DFT results

rhombohedral InGaS₂ (space group #160) was studied in HSE06@PBE, where its calculated smallest direct gap equals 1.647 eV.
Within r²SCAN+D3(BJ), AgIn5S8 (space group F-43m) is found to have a calculated smallest direct gap of 0.547 eV.
Within B3LYP, CdAs2 (space group I4122) (+1% biaxial strain in the (001) plane) is found to have a calculated smallest direct gap of 1.780 eV.
Within GW (G₀W₀@PBE), SnHfO4 (space group Cmmm) is found to have a calculated smallest direct gap of 3.933 eV.
trigonal CaMg₂Bi₂ (space group #164) (+1% biaxial strain in the (0001) plane, other dimensions held) was studied in HSE06@PBE, where its calculated smallest direct gap equals 1.028 eV.
Within GGA-PBEsol, rutile-type ZrO2 (space group P42/mnm) (-0.5% biaxial strain in the (001) plane) is found to have a calculated smallest direct gap of 3.598 eV. Measurements on unstrained ZrO2 (monoclinic, P21/c) find a smallest direct gap of 5.3 eV (electron energy loss spectroscopy).
Within PW91, Cd4SeTe3 (space group P3m1) (-2% biaxial strain in the (0001) plane) is found to have a calculated smallest direct gap of 0.272 eV.
trigonal CdZnTe₂ (space group #156) (+1% biaxial strain in the (0001) plane) was studied in PBEsol+D3+SOC, where its calculated smallest direct gap equals 0.302 eV.
An ultrathin sheet of Hf₃S₅Se was studied in HSE, where its calculated smallest direct gap equals 2.041 eV.
Within HSE, rhombohedral GeSb₂S₂Te₂ (space group #160) is found to have a calculated smallest direct gap of 1.011 eV.
Within DFT-LDA, M'-yttrium tantalate (-1.5% biaxial strain in the (001) plane) is found to have a calculated smallest direct gap of 4.358 eV. In experiments on unstrained YTaO4 (C2/c), the optical gap is 5.0 eV (single crystal, absorption edge from Tauc plots of polarized transmittance).
cubic carbon (C) (space group #227) (+1% biaxial strain in the (110) plane) was studied in GW (G₀W₀@PBE), where its calculated smallest direct gap equals 7.036 eV. Experimentally, unstrained C (Fd-3m) has a smallest direct gap of 7.3 eV (ultraviolet reflectance with Kramers-Kronig analysis).
hexagonal lanthanum(III) bromide (space group #176) was studied in BLYP, where its calculated smallest direct gap equals 2.670 eV. When it is measured, the band gap is 5.9 eV.
Within PBE0, ZrSiO4 (space group P-4m2) is found to have a calculated smallest direct gap of 4.699 eV.
hexagonal silver aluminum oxide (AgAlO₂) (space group #194) was studied in HSE, where its calculated smallest direct gap equals 3.939 eV.
Within HSE06@PBE, InAlGa2S6 (space group Cm) (-0.75% uniaxial strain along [010]) is found to have a calculated smallest direct gap of 2.660 eV.